At the r²SCAN level, BaMgTaN3 [Cmcm] shows a volume of 15 Å³/atom.
According to r²SCAN, zinc aluminum arsenide (ZnAl5As6) [P31m] has a volume of 23 Å³/atom.
At the r²SCAN level, Co2NiGaSn2 [Cmmm] shows a volume of 16 Å³/atom.
According to r²SCAN, Co3RuN4 [P-43m] has a volume of 10 Å³/atom.
According to r²SCAN+D4, NbI4 (niobium(IV) iodide) [Cmc21] has a volume of 38 Å³/atom.
At the r²SCAN level, calcium phosphide (Ca2P) [R-3m] shows a volume of 34 Å³/atom.
At the HSE level, wolframite-type ScNbO4 [P2/c] shows a volume of 12 Å³/atom.
According to r²SCAN+rVV10, magnesium aluminum tin antimonide (MgAl2SnSb4) [I-4] has a volume of 32 Å³/atom.
According to r²SCAN+rVV10, SbNOF6 [P-1] has a volume of 14 Å³/atom.
According to r²SCAN, palladium beryllium silicide (Pd2Be3Si) [P63/mmc] has a volume of 11 Å³/atom.
According to r²SCAN, copper gold tantalum telluride (Cu3Au3Ta2Te8) [R3m] has a volume of 29 Å³/atom.
At the GGA-PBEsol level, intermetallic PrAu3In2 [P-3m1] shows a volume of 21 Å³/atom.
At the r²SCAN level, GaF3 [R-3c] (no spin) shows a volume of 12 Å³/atom. Measurements on GaF3 (R-3c) find a volume of 11.77 Å³/atom (293 K, diffraction).
According to r²SCAN, GaSbO4 (gallium antimonate) [P-421m] has a volume of 11 Å³/atom.
At the r²SCAN+D4 level, lithium copper telluride (Li4Cu2Te3) [P-3m1] shows a volume of 21 Å³/atom.
According to r²SCAN+rVV10, Sc2RhTa3O6F12 [P-3] has a volume of 14 Å³/atom.
According to HSE, InGa4N5 [Cmc21] has a volume of 12 Å³/atom.
At the r²SCAN level, copper zinc sulfide (Cu3ZnS4) [P-43m] shows a volume of 18 Å³/atom.
At the r²SCAN+rVV10 level, ordered SiTe0.5S1.5 [C2] shows a volume of 25 Å³/atom.
At the r²SCAN+U+rVV10 level, V2O5 (divanadium pentoxide) [Pnma] shows a volume of 12 Å³/atom. Measurements on V2O5 (Pmmn) find a volume of 12.80 Å³/atom (292 K, diffraction).
At the r²SCAN level, barium copper silicide (Ba4Cu3Si20) [Pm-3n] shows a volume of 20 Å³/atom.
At the HSE level, Ba6Sr3Pb3Cu6Sn6Sb2S32 [P1] shows a volume of 26 Å³/atom.
At the r²SCAN level, ScTiTaMoC4 [P63mc] shows a volume of 11 Å³/atom.
At the r²SCAN+rVV10 level, LaYSb2Te2 [P4mm] shows a volume of 29 Å³/atom.
At the r²SCAN+U+rVV10 level, NiO2 [Pnma] shows a volume of 9 Å³/atom.
At the r²SCAN level, protactinium zirconium nitride (PaZr5N6) [C2/m] shows a volume of 13 Å³/atom.
At the r²SCAN level, cesium cobalt sulfide (CsCo2S2) [I4/mmm] shows a volume of 21 Å³/atom.
At the r²SCANh level, bismuth tantalum oxide (BiTa3O10) [Pmm2] shows a volume of 14 Å³/atom.
At the r²SCAN level, intermetallic Mg2Au [P6222] shows a volume of 19 Å³/atom. Experiment gives Mg2Au (Pnma) a volume of 19.01 Å³/atom (diffraction).
At the r²SCAN level, intermetallic Cu7Be6 [P4/m] shows a volume of 10 Å³/atom.
At the r²SCAN level, cobalt aluminum oxide (Co2Al4O9) [P-3c1] shows a volume of 8 Å³/atom.
According to HSE, Al11O15N [P1] has a volume of 9 Å³/atom.